Task: estimate the SevenNet-0 (machine-learned potential) result for ordered In<sub>0.5</sub>Ga<sub>0.5</sub>P [#115] (on the lattice of InGaAs2).
Answer: elastic constant C<sub>44</sub> 28.99 GPa, Poisson's ratio (Hill) 0.145, polycrystalline P-wave velocity 4.258 km/s, aggregate shear-wave velocity V<sub>S</sub> 2.744 km/s and Debye temperature derived from elastic moduli 300.3 K

Task: estimate the MACE-MPA-0 (machine-learned potential) result for LuInN<sub>2</sub> [#123].
Answer: elastic constant C<sub>44</sub> 113.3 GPa, Poisson's ratio (Hill) 0.217, polycrystalline P-wave velocity 5.840 km/s, aggregate shear-wave velocity V<sub>S</sub> 3.510 km/s and Debye temperature derived from elastic moduli 491.2 K

Q: What does SevenNet-l3i5 (machine-learned potential) give for ordered In<sub>0.5</sub>Ga<sub>0.5</sub>AlO<sub>3</sub> [#146]?
A: The elastic constant C<sub>44</sub> is 76.99 GPa, the Poisson's ratio (Hill) is 0.296, the polycrystalline P-wave velocity is 7.575 km/s, the aggregate shear-wave velocity V<sub>S</sub> is 4.077 km/s and the Debye temperature derived from elastic moduli is 626.9 K.

Task: estimate the PET-OMAD-S (machine-learned potential) result for ordered ZrGa<sub>1.5</sub>Al<sub>1.5</sub> [#119].
Answer: elastic constant C<sub>44</sub> 71.74 GPa, Poisson's ratio (Hill) 0.211, polycrystalline P-wave velocity 5.698 km/s, aggregate shear-wave velocity V<sub>S</sub> 3.449 km/s and Debye temperature derived from elastic moduli 443.8 K

Q: What does Tersoff (force field) give for ordered Ge<sub>0.9</sub>Si<sub>0.1</sub> [#160]?
A: The elastic constant C<sub>44</sub> is 53.12 GPa, the Poisson's ratio (Hill) is 0.202, the estimated Vickers hardness (empirical correlation) is 8.729 GPa, the polycrystalline P-wave velocity is 5.529 km/s, the aggregate shear-wave velocity V<sub>S</sub> is 3.378 km/s and the Debye temperature derived from elastic moduli is 394.3 K.

Task: estimate the PET-OMat-S (machine-learned potential) result for GdYP<sub>2</sub> [#166].
Answer: elastic constant C<sub>44</sub> 65.51 GPa, Poisson's ratio (Hill) 0.234, polycrystalline P-wave velocity 5.176 km/s, aggregate shear-wave velocity V<sub>S</sub> 3.049 km/s and Debye temperature derived from elastic moduli 352.6 K

Q: What does MACE-MPA-0 (machine-learned potential) give for WMo2CrN4 [P3m1]?
A: The elastic constant C<sub>44</sub> is 184.1 GPa, the Poisson's ratio (Hill) is 0.302, the polycrystalline P-wave velocity is 7.959 km/s, the aggregate shear-wave velocity V<sub>S</sub> is 4.235 km/s and the Debye temperature derived from elastic moduli is 661.1 K.

Q: What does PET-MAD-S 1.6 (machine-learned potential) give for MgZnSnSe4 [I-4]?
A: The elastic constant C<sub>44</sub> is 27.39 GPa, the Poisson's ratio (Hill) is 0.266, the polycrystalline P-wave velocity is 3.481 km/s, the aggregate shear-wave velocity V<sub>S</sub> is 1.966 km/s and the Debye temperature derived from elastic moduli is 216.4 K.

Task: estimate the DFT-PBE result for Mo [Im-3m].
Answer: elastic constant C<sub>44</sub> 99.56 GPa, Poisson's ratio (Hill) 0.304, polycrystalline P-wave velocity 6.432 km/s, aggregate shear-wave velocity V<sub>S</sub> 3.410 km/s and Debye temperature derived from elastic moduli 452.1 K
Experiment gives Mo (Im-3m) a C44 of 110 GPa (single crystal, 293 K, ultrasonic), a Poisson's ratio of 0.31 (polycrystal, arc-cast), a longitudinal speed of sound of 6.48 km/s, a transverse speed of sound of 3.4 km/s (293 K) and a Debye temperature of 375 K (calorimetric, heat capacity fit).

Task: estimate the SevenNet-0 (machine-learned potential) result for RhCoAl<sub>2</sub> [#123].
Answer: elastic constant C<sub>44</sub> 74.88 GPa, Poisson's ratio (Hill) 0.372, polycrystalline P-wave velocity 6.035 km/s, aggregate shear-wave velocity V<sub>S</sub> 2.724 km/s and Debye temperature derived from elastic moduli 392.3 K

Task: estimate the SevenNet-l3i5 (machine-learned potential) result for wurtzite zinc telluride.
Answer: elastic constant C<sub>44</sub> 15.88 GPa, Poisson's ratio (Hill) 0.316, polycrystalline P-wave velocity 3.565 km/s, aggregate shear-wave velocity V<sub>S</sub> 1.849 km/s and Debye temperature derived from elastic moduli 199.0 K
As measured, ZnTe (F-43m) has a Poisson's ratio of 0.3 (isotropic average of measured elastic constants) and a longitudinal speed of sound of 3.8 km/s (298 K). As measured, ZnTe (phase not stated) has a Debye temperature of 220 K (calorimetric, T to 0 limit, from fit to heat capacity data).

Q: What does PET-OMAD-S (machine-learned potential) give for InGa2N2Sb [P3m1]?
A: The elastic constant C<sub>44</sub> is 0.87 GPa and the Poisson's ratio (Hill) is 0.393.

Q: What does GFN1-xTB (tight binding) give for Ga<sub>3</sub>PAs<sub>2</sub> [#119]?
A: The elastic constant C<sub>44</sub> is 39.56 GPa, the Poisson's ratio (Hill) is 0.276, the estimated Vickers hardness (empirical correlation) is 4.812 GPa, the polycrystalline P-wave velocity is 4.731 km/s, the aggregate shear-wave velocity V<sub>S</sub> is 2.632 km/s and the Debye temperature derived from elastic moduli is 304.8 K.

Task: estimate the PET-OMat-S (machine-learned potential) result for Fe<sub>6</sub>PtNi<sub>5</sub> [#123].
Answer: elastic constant C<sub>44</sub> 120.6 GPa

Task: estimate the MACE-MPA-0 (machine-learned potential) result for ordered ScGa<sub>0.5</sub>Al<sub>0.5</sub>O<sub>3</sub> [#146].
Answer: elastic constant C<sub>44</sub> 83.16 GPa, Poisson's ratio (Hill) 0.286, polycrystalline P-wave velocity 8.075 km/s, aggregate shear-wave velocity V<sub>S</sub> 4.423 km/s and Debye temperature derived from elastic moduli 670.4 K

Task: estimate the MACE-MPA-0 (machine-learned potential) result for CdSc<sub>2</sub>SnO<sub>6</sub> [#187].
Answer: elastic constant C<sub>44</sub> 39.14 GPa, Poisson's ratio (Hill) 0.415, polycrystalline P-wave velocity 5.214 km/s, aggregate shear-wave velocity V<sub>S</sub> 1.986 km/s and Debye temperature derived from elastic moduli 280.7 K

Q: What does MEAM (force field) give for MgAl [#166]?
A: The elastic constant C<sub>44</sub> is 25.98 GPa, the Poisson's ratio (Hill) is 0.296, the polycrystalline P-wave velocity is 6.169 km/s, the aggregate shear-wave velocity V<sub>S</sub> is 3.322 km/s and the Debye temperature derived from elastic moduli is 407.5 K.

Task: estimate the PET-OMat-S (machine-learned potential) result for chalcopyrite cadmium tin diphosphide (on the lattice of CdSnAs2).
Answer: elastic constant C<sub>44</sub> 32.28 GPa, Poisson's ratio (Hill) 0.147, polycrystalline P-wave velocity 3.860 km/s, aggregate shear-wave velocity V<sub>S</sub> 2.482 km/s and Debye temperature derived from elastic moduli 262.3 K
Experimentally, unstrained CdSnP2 (chalcopyrite, I-42d) has a Debye temperature of 264 K.

Task: estimate the PET-OMAD-S (machine-learned potential) result for TaWC [#156].
Answer: elastic constant C<sub>44</sub> 103.3 GPa, Poisson's ratio (Hill) 0.309, polycrystalline P-wave velocity 5.187 km/s, aggregate shear-wave velocity V<sub>S</sub> 2.726 km/s and Debye temperature derived from elastic moduli 386.8 K

Q: What does EAM (force field) give for Ag<sub>2</sub>Cu<sub>3</sub> [#166]?
A: The elastic constant C<sub>44</sub> is 31.75 GPa, the Poisson's ratio (Hill) is 0.374, the polycrystalline P-wave velocity is 4.051 km/s, the aggregate shear-wave velocity V<sub>S</sub> is 1.817 km/s and the Debye temperature derived from elastic moduli is 250.9 K.

Task: estimate the PET-OMAD-S (machine-learned potential) result for Ag<sub>9</sub>Au<sub>5</sub> [#156].
Answer: elastic constant C<sub>44</sub> 31.60 GPa

Q: What does PET-OMAD-S (machine-learned potential) give for wurtzite AlSb [P63mc]?
A: The elastic constant C<sub>44</sub> is 23.04 GPa.

Task: estimate the DFT-PBEsol result for vanadium(IV) carbide (VC) [#225] (on the lattice of TaC).
Answer: elastic constant C<sub>44</sub> 141.2 GPa, maximum spin magnetic moment on a single atom 0.000 μ_B, Poisson's ratio (Hill) 0.127, polycrystalline P-wave velocity 7.337 km/s, aggregate shear-wave velocity V<sub>S</sub> 4.796 km/s and Debye temperature derived from elastic moduli 704.2 K
Experiment gives unstrained VC (cubic, Fm-3m) a Poisson's ratio of 0.22.

Q: What does DFT-PBEsol give for δ-niobium(III) nitride?
A: The elastic constant C<sub>44</sub> is 86.38 GPa, the Poisson's ratio (Hill) is 0.309, the polycrystalline P-wave velocity is 7.932 km/s, the aggregate shear-wave velocity V<sub>S</sub> is 4.170 km/s and the Debye temperature derived from elastic moduli is 635.2 K.
In experiments on it, the C44 is 117 GPa (295 K, neutron scattering), the Poisson's ratio is 0.26 (sound velocity) and the Debye temperature is 363 K (calorimetric, heat capacity). In experiments on NbN (hexagonal epsilon-NbN, P63/mmc), the longitudinal speed of sound is 8.77 km/s (ceramic, 300 K, ultrasonic interferometry) and the transverse speed of sound is 4.91 km/s (ceramic, 300 K, ultrasonic interferometry).

Task: estimate the PET-OMat-S (machine-learned potential) result for PtNiGeSi [#99].
Answer: elastic constant C<sub>44</sub> 59.33 GPa

Q: What does PET-OMat-S (machine-learned potential) give for CoPtCu [P3m1]?
A: The elastic constant C<sub>44</sub> is 61.53 GPa, the Poisson's ratio (Hill) is 0.312, the polycrystalline P-wave velocity is 4.673 km/s, the aggregate shear-wave velocity V<sub>S</sub> is 2.443 km/s and the Debye temperature derived from elastic moduli is 345.1 K.

Q: What does CHGNet 0.3.0 (machine-learned potential) give for La<sub>2</sub>FeTiO<sub>6</sub> [#123]?
A: The elastic constant C<sub>44</sub> is 49.37 GPa, the Poisson's ratio (Hill) is 0.341, the polycrystalline P-wave velocity is 6.157 km/s, the aggregate shear-wave velocity V<sub>S</sub> is 3.026 km/s and the Debye temperature derived from elastic moduli is 436.9 K.

Q: What does PET-OMat-S (machine-learned potential) give for Co<sub>3</sub>Au<sub>5</sub> [#99]?
A: The elastic constant C<sub>44</sub> is 31.15 GPa.

Task: estimate the MACE-MPA-0+D3(BJ) (machine-learned potential) result for Bi<sub>2</sub>SeTe<sub>2</sub> [#160].
Answer: elastic constant C<sub>44</sub> 20.86 GPa and Poisson's ratio (Hill) 0.292

Q: What does PET-OMat-S (machine-learned potential) give for ordered Si<sub>1.5</sub>Ge<sub>0.5</sub>C [#156]?
A: The elastic constant C<sub>44</sub> is 43.57 GPa, the Poisson's ratio (Hill) is 0.324, the estimated Vickers hardness (empirical correlation) is 8.032 GPa, the polycrystalline P-wave velocity is 7.333 km/s, the aggregate shear-wave velocity V<sub>S</sub> is 3.740 km/s and the Debye temperature derived from elastic moduli is 528.4 K.

Q: What does PET-OMat-S (machine-learned potential) give for Mg<sub>3</sub>Zn<sub>3</sub>S<sub>5</sub>Se [#156]?
A: The elastic constant C<sub>44</sub> is 18.84 GPa, the Poisson's ratio (Hill) is 0.324, the polycrystalline P-wave velocity is 5.327 km/s, the aggregate shear-wave velocity V<sub>S</sub> is 2.719 km/s and the Debye temperature derived from elastic moduli is 322.6 K.

Task: estimate the DFT-PBE result for rock-salt TiC [Fm-3m].
Answer: elastic constant C<sub>44</sub> 168.6 GPa, Poisson's ratio (Hill) 0.215, polycrystalline P-wave velocity 10.05 km/s, aggregate shear-wave velocity V<sub>S</sub> 6.055 km/s and Debye temperature derived from elastic moduli 919.5 K
In the lab, TiC (Fm-3m) shows a C44 of 175 GPa (cubic, single crystal, 298 K), a Poisson's ratio of 0.19, a longitudinal speed of sound of 10.03 km/s (298 K), a transverse speed of sound of 6.1 km/s (ceramic, 96% dense, pulse-echo ultrasonic) and a Debye temperature of 940 K (from elastic constants).